First-principles data

Pb2STe [C2/m]; HSE06@PBE; calculated band gap: 0.83 eV
SnGeC2 [R3m, no. 160]; HSEsol; calculated band gap: 1.93 eV
InAlPAs [P3m1], (11-20) surface, 4.1 Å film; HSE06@PBE; calculated band gap: 2.60 eV
intermetallic Li2Ag(11-20) surface [R3m, no. 160], 5.9-Å-thick slab; PBE; calculated band gap: 0.00 eV
InGaAsSb(100) surface [Pmm2, no. 25], 19.7-Å-thick slab; HSEsol; calculated band gap: 0.73 eV
Si6C3SnGe2(010) surface [Cm, no. 8], 5.4-Å-thick slab; r²SCAN+SOC; calculated band gap: 0.00 eV
TaRu3 [Pm-3m], (111) surface, 6.7 Å film; PBEsol; calculated band gap: 0.00 eV
barium calcium fluoride (BaCaF4) [R-3m, no. 166]; PBE0@PBE; calculated band gap: 9.39 eV
intermetallic FeCoPt(100) surface [Imm2, no. 44], 6.6-Å-thick slab; PBEsol; calculated band gap: 0.00 eV
intermetallic Cu2NiSn(100) surface [Pmmn, no. 59], 8.6-Å-thick slab; PBEsol; calculated band gap: 0.00 eV
CsGaS2-mC16(001) surface [C2/c, no. 15], 8.3-Å-thick slab; HSE06@PBE; calculated band gap: 3.76 eV
InSbSeTe2 [R3m, no. 160]; revPBE+D3; calculated band gap: 0.28 eV
LiCuHBr [R3m, no. 160]; PBEsol; calculated band gap: 1.87 eV
Ti2SnGeO8 [Immm], (010) surface, 9.8 Å film; PBEsol; calculated band gap: 1.07 eV
BiSbS3 [Cm], sheet, 1 layer; HSE06@PBE; calculated band gap: 1.80 eV
gallium aluminum oxide (GaAlO3) [R-3, no. 148], (0001) face, 8.9-Å-thick slab; PBE0@PBE; calculated band gap: 6.02 eV; vs measured: GaAlO3 (alloy, R-3c): band gap 6.45 eV (film, XPS energy-loss onset)